We ran GGA-PBEsol on a (110) slab of Al1 Ga1 In1 P1 Sb2 in No. 20 (17.2 Å thick layer) and found that its theoretical bandgap energy is 0.76 eV.
We ran GGA-PBE on Co3 Fe3 Ge4 Li1 in No. 160 and found that its V/N is 12.6 Å3/atom.
When ferroelectric LiNbO3 in R3c is calculated with GGA-PBE, the shear modulus (VRH average) is 54.89 GPa, the VRH-averaged elastic modulus E is 139.9 GPa, the C11 is 182.6 GPa, the C12 is 58.13 GPa, the C13 is 58.82 GPa and the C33 is 214.0 GPa. Measurements on LiNbO3 (R3c) find a shear modulus of 68 GPa, a Young's modulus of 170 GPa, a C11 of 192 GPa (trigonal ferroelectric, point group 3m, single crystal, 298 K, impedance spectroscopy resonance), a C12 of 55.6 GPa (single crystal, congruent composition), a C13 of 75 GPa (single crystal) and a C33 of 242 GPa (single crystal, 298 K).
When a (11-20) slab of C1 In2 O1 in No. 156 (3.7 Å thick layer) is calculated with GGA-PBEsol, the E_vac − E_CBM is 4.78 eV.